- SnSeTe (P-3m1), on the lattice of MoSeTe: rVV10 calculated energy band gap 0.0 eV
- CoAg (P-6m2), -2.4% uniaxial strain along [11-20]: DFT-PBEsol calculated energy band gap 0.0 eV
- NaLaHfTiO<sub>6</sub> (F-43m): DFT-PBE calculated energy band gap 2.4 eV
- GaB<sub>4</sub>P<sub>5</sub> (Cm), +3.6% shear, axes [001] and [010]: WC calculated energy band gap 0.2 eV
- Ca<sub>2</sub>ZnO<sub>2</sub>Cl<sub>2</sub> (I4/mmm), at 10 gigapascals: DFT (r2SCAN) calculated energy band gap 2.3 eV
- ZrW<sub>2</sub>MoN<sub>4</sub> (P3m1), under uniaxial strain of +3% in the [11-20] direction: DFT-PBEsol calculated energy band gap 0.0 eV
- ordered GaTe<sub>0.25</sub>Se<sub>0.5</sub>S<sub>0.25</sub> (R3m), under biaxial strain of +3% in the (0001) plane: PBE+D3(BJ) calculated energy band gap 0.3 eV
- Be<sub>2</sub>YN<sub>2</sub>Cl (P-6m2), under biaxial strain of +0.8% in the (0001) plane: GLLB-SC calculated energy band gap 2.9 eV
- scheelite-type KO<sub>4</sub>I: PW91 calculated energy band gap 1.8 eV
- Mn4P (Pm-3m): hybrid DFT (HSE06) (remark: not the ground state) calculated energy band gap 0.0 eV
- AlBAs<sub>2</sub> (P-6m2): HSEsol calculated energy band gap 0.0 eV
- ordered Ge<sub>0.5</sub>Si<sub>0.5</sub>O<sub>2</sub> (Cmmm): hybrid DFT (HSE06) calculated energy band gap 5.1 eV
- ordered InSe<sub>0.625</sub>S<sub>0.375</sub> (P3m1), +2.25% shear, axes [1-100] and [11-20]: HSE06@PBE calculated energy band gap 1.1 eV
- PdPt<sub>3</sub>SiGe<sub>3</sub> (Pm), under biaxial strain of +1.6% in the (010) plane: DFT (r2SCAN) calculated energy band gap 0.0 eV
- SbBP2 (P3m1), at 3 GPa: DFT (LDA) calculated energy band gap 0.0 eV
- NaAg<sub>4</sub>Sb<sub>2</sub> (R-3m): r²SCAN+rVV10 calculated energy band gap 0.0 eV
- Sb<sub>10</sub>Te<sub>3</sub> (R-3m): DFT (LDA) calculated energy band gap 0.0 eV
- Li<sub>2</sub>NbBiO<sub>6</sub> (R3), under biaxial strain of -3% in the (0001) plane: DFT-PBEsol calculated energy band gap 1.6 eV
- SnSiO4 (P21), +1.5% uniaxial strain along [001]: HSE06@PBE calculated energy band gap 4.9 eV
- tin antimonide (SnSb) (P4/mmm): DFT (r2SCAN) calculated energy band gap 0.0 eV; vs measured: SnSb (alloy, R-3m): band gap 0 eV (metallic, no gap)
- WReS<sub>2</sub>Se<sub>2</sub> (P-6m2): PBE+D3(BJ) calculated energy band gap 0.0 eV
- Sc5AlN6 (C2/m): DFT-PBEsol (remark: doubtful: the gap is so narrow that the bands may be crossed or inverted) calculated energy band gap 0.1 eV
- Sn<sub>2</sub>Sc<sub>2</sub>SeTe<sub>4</sub> (Cm): DFT-PBEsol calculated energy band gap 0.4 eV
- R8 Si (R-3), +0.5% uniaxial strain along [0001]: WC calculated energy band gap 0.0 eV; vs measured: unstrained Si (diamond structure, Fd-3m): band gap 1.12 eV